Computed values

| Crystal | Space group | Theory | Mean atomic volume [Å^3/atom] | experiment |
|---|---|---|---|---|
| CsSn2 | #164 | GGA-PBEsol | 40 | - |
| Mg2Th | #194 | r²SCAN | 26 | Mg2Th (Fd-3m): volume 26.23 Å³/atom (diffraction) |